Task: estimate the MS-B86bl result for CsKHgTe (F-43m, cubic).
Answer: ΔE_f -0.77 eV atom⁻¹

Q: What does DFT (PBEsol) give for Ru4Ni2Al3Ga3 (I4/mmm, tetragonal)?
A: The theoretical bandgap energy is 0.00 eV.

Task: estimate the r²SCAN+rVV10 result for HfFe4Pd (F-43m, cubic).
Answer: magnetization M 1.58 μB/atom

Task: estimate the PET-OMat-S (machine-learned potential) result for Mg3PCl3 (Pm, monoclinic).
Answer: volume per atom 28.2 Å³/atom

Q: What does HSE06 hybrid DFT give for Hg2Zn3S5 (R3m) (+2% uniaxial strain along [11-20])?
A: The average transverse strain is -0.635 %.

Task: estimate the AM05 result for Al4InNPAs3 (Cm).
Answer: reciprocal of the direction-averaged inverse hole effective mass 0.378 m_e

Task: estimate the r2SCAN meta-GGA result for AgAl5 (C2/m, monoclinic) (at the lattice parameters of NiAl5).
Answer: dimensionless electron–phonon coupling λ_el-ph 0.351 and electronic mean free path at T = 300 K 17.77 nm

Q: What does PBEsol+SOC give for MnGaSi (I4/mmm, tetragonal)?
A: The average DOS within approximately ±0.2 eV of the Fermi level is 0.627 states/eV per atom.

Task: estimate the DFT (PBEsol) result for KRbIn2As2O (Cm, monoclinic) (remark: doubtful).
Answer: reciprocal of the direction-averaged inverse hole effective mass 0.297 m_e

Task: estimate the HSE06 hybrid DFT result for Hf2WN3 (Immm, orthorhombic).
Answer: lowest zone-center optical phonon frequency (negative if imaginary) -114.9 cm⁻¹

Q: What does DD-r²SCANH give for 1T-SnS2 ((0001) in-plane biaxial strain of -4.5%)?
A: The theoretical bandgap energy is 2.43 eV.
When unstrained SnS2 (P-3m1) is measured, the band gap is 2.34 eV (indirect absorption edge at 5-300 K).

Task: estimate the DFT-LDA result for Cs3LaSc2S6 (Cm).
Answer: ΔH_mix relative to CsScS2 (R3m) and CsLaS2 (R3m) 18.67 meV atom⁻¹

Q: What does PET-OMat-S (machine-learned potential) give for YScO2 (R-3m, rhombohedral)?
A: The lowest zone-center optical phonon frequency (negative if imaginary) is 170.8 cm⁻¹.

Q: What does AM05 give for AuCu (R-3m)?
A: The volume per atom is 14.4 Å³/atom.
As measured, AuCu (P4/mmm) has a volume of 14.39 Å³/atom (diffraction).

Q: What does RPA@PBEsol give for MgNi (P4/mmm, tetragonal) (remark: doubtful: it includes the strain energy of another functional's geometry)?
A: The ΔE_f is -0.13 eV atom⁻¹.

Q: What does HSE03 give for PdNi2Al (P4/mmm, tetragonal)?
A: The volume per atom is 12.7 Å³/atom.